First-principles data

As measured, TaS2 (Fmm2) has a volume of 35.06 Å³/atom (diffraction).
Q: What does optB88-vdW give for 1T-TaS2 (P-3m1)?
A: The volume is 19.4 Å³ per atom.

Q: What does PBE+D3(BJ) give for a 2D slab of rhombohedral MnBi2Te4 (R-3m) (number of layers: 2)?
A: The ionization potential is 4.56 eV.

Q: What does PET-MAD-S 1.6 (machine-learned potential) give for the (001) surface of WMo2Si6 (C222) (19.7 Å film)?
A: The surface energy is 1.75 J/m².

Q: What does DFT (PBEsol) give for a 2D slab of TaNbS2Se2?
A: The lattice constant a is 3.379 Å, the lattice constant b is 5.845 Å and the height between the outermost atoms is 3.404 Å.

Task: estimate the DFT (PBEsol) result for the (11-20) face of wurtzite cadmium(II) selenide (P63mc) (thickness t = 8.6 Å).
Answer: mean distance to the nearest neighbour 2.579 Å, distance between the film's outermost nuclei 6.835 Å and shortest distance between two atoms 2.558 Å

Q: What does DFT (r2SCAN) give for Si substituting for As in Ga4P3As (R-3m) (1 in 4) (remark: doubtful)?
A: The net spin moment of the cell is 0.487 μB and the largest spin moment on one atom is 0.057 μB.

Q: What does DFT (r2SCAN) give for the (100) surface of ZrPtGe2 (Pmn21) (6.2 Å film)?
A: The work function is 4.43 eV.

Task: estimate the DFT (PBE) result for the (010) face of monoclinic Ru2PtNi (C2/m) (thickness t = 5.4 Å).
Answer: mean distance to the nearest neighbour 2.501 Å, distance between the film's outermost nuclei 3.833 Å and shortest distance between two atoms 2.478 Å

Q: What does WC give for the (100) face of monoclinic magnesium metasilicate (MgSiO3) (C2/m) (thickness t = 5.2 Å)?
A: The electron affinity is 3.55 eV.

Q: What does DFT (LDA) give for the (11-20) surface of GaAlNP (P3m1) (3.5 Å film)?
A: The ionization potential is 5.84 eV.

Q: What does DFT (LDA) give for cubic perovskite CsCaCl3 (Pm-3m)?
A: The calculated widest gap near the Fermi level is 5.266 eV and the calculated gap between filled and empty levels is 5.266 eV.

Q: What does DFT (PBEsol) give for Sc at the La position in rock salt lanthanum monotelluride (Fm-3m) (1 in every 16 substituted)?
A: The density of states within about 0.4 eV of the Fermi level is 0.736 states/eV per atom.

Measurements on In2O3 (Ia-3) find an ionisation energy of 8.15 eV.
Q: What does HSE06@PBE give for the (0001) face of corundum-type diindium trioxide (thickness t = 4.9 Å)?
A: The ionization potential is 6.69 eV.

Task: estimate the PBEsol+D3(BJ) result for a neutral Se-on-Sb antisite (next to 1 Se and 5 Te) in a sheet of BiSb3Se3Te3 (20-atom cell) (remark: doubtful).
Answer: net spin moment of the cell 0.320 μB and largest spin moment on one atom 0.102 μB

Task: estimate the DFT (r2SCAN) result for the (11-20) surface of Ge2Si (P3m1) (5.9 Å film, hydrogen-capped) (remark: doubtful: it includes the strain energy of another functional's geometry).
Answer: surface energy relative to the bulk and H2 molecules 0.265 J/m²

Q: What does DFT (r2SCAN) give for Sb at the Si position in rhombohedral TiSiC2 (R3m) (1 in every 7 substituted) (remark: doubtful: the moment doesn't fit the electron count, so bands are partly filled on this k-mesh)?
A: The net spin moment of the cell is 0.558 μB and the largest spin moment on one atom is 0.044 μB.